Simulation summary

In2Ag2SeS3(001) surface (C2) | r2SCAN+rVV10 | E_surf 0.52 J/m^2
Hf2CsTe3Se(12-2) surface (P21/m) | DFT (LDA) | E_surf 0.35 J/m^2
LiGeNbO5 (Pnma) | DFT-r2SCAN | density 4.28 g cm⁻³ | ΔE vs. competing phases 5 meV atom⁻¹ | cohesion energy 5.69 eV atom⁻¹
Yb2Si5N8 (Cc) | DFT-r2SCAN | volume per atom 12.0 Å3/atom
K2Ba2O6 (I213) | DFT-HSE06 | computed direct gap Eg^dir 4.93 eV | bandgap calculated with spin–orbit coupling (SOC) 4.83 eV
Co5Ge (C2/m) | DFT-r2SCAN | density 9.12 g cm⁻³ | ΔE vs. competing phases 71 meV atom⁻¹ | cohesion energy 4.55 eV atom⁻¹ | DOS at EF 0.66 per eV per atom
intermetallic Ta3Re4Al (I4/mmm) | DFT-PBEsol | magnetic moment 0.00 μB/atom
Pr2AlO3N (Immm) | DFT-r2SCAN | density 6.88 g cm⁻³
K10H(CH3)(CN2)4 (P-1) | r2SCAN+rVV10 | heat of formation -0.52 eV atom⁻¹
NiZnAs (nickel zinc arsenide) (F-43m) | DFT-r2SCAN | magnetic moment 0.00 μB/atom
Nd3Os4Ge13 (neodymium osmium germanide) (Pm-3n) | DFT-r2SCAN (remark: 4f moments left out) | magnetic moment 0.00 μB/atom
SrBe2N2 (strontium beryllium nitride) (I4/mcm), (001) face | G0W0 from r2SCAN, with the vacuum from r2SCAN (remark: about 2.5 eV more on a face of like energy) | ionization energy (G0W0) 2.48 eV | electron affinity χ at the G_0W_0 level -1.09 eV
Ti2Os3Si (titanium osmium silicide) (P-3m1) | DFT-r2SCAN | heat of formation -0.74 eV atom⁻¹
Mo3GaSi5 (C2), (001) surface | DFT-r2SCAN | E_surf 2.12 J/m^2
intermetallic SrCu(0001) surface (P63/mmc) | DFT-r2SCAN | E_surf 0.31 J/m^2
TcNi4Mg14LiO20 (P2/m) | r2SCAN+U | heat of formation -2.55 eV atom⁻¹
Th3Ir4Si4 (thorium iridium silicide) (Immm) | DFT-r2SCAN | compression modulus 176 GPa
ZnAlTaO5 (Cc) | DFT-r2SCAN | density 7.12 g cm⁻³ | ΔE vs. competing phases 66 meV atom⁻¹ | cohesion energy 6.18 eV atom⁻¹
anti-NiAs-type niobium mononitride | DFT-r2SCAN | density 8.33 g cm⁻³ | ΔE vs. competing phases 27 meV atom⁻¹ | cohesion energy 6.92 eV atom⁻¹ | DOS at EF 0.17 per eV per atom [measured: NbN (fcc, Fm-3m): density 8.47 g/cm³; NbN (phase not stated): cohesive energy 347 kcal/mol, or 7.52 eV per atom]
intermetallic Ir3Sn7 (Im-3m) | DFT-r2SCAN | shear modulus μ 73 GPa | modulus of elasticity 185 GPa
Bi4W2TeO15 (C2/c) | r2SCAN+U | compression modulus 86 GPa
Al10Ga2BeZn5O24 (C2) | derived from a search for surface states (r2SCAN) | semilocal Eg(surface)/Eg(bulk) 86 %
strontia (SrO) (R-3m) | DFT-r2SCAN | volume per atom 17.1 Å3/atom [measured: SrO (Fm-3m): volume 17.19 Å³/atom (298 K, diffraction)]
gamma''-NbNi3 (I4/mmm), (112) surface | PET-MAD, on structures that it relaxed and DFT didn't (remark: on (112), O next to Nb, H to Ni) | H2O dissociation final-state energy EFS (adjacent fragments, ML potential energies and geometries) -1.79 eV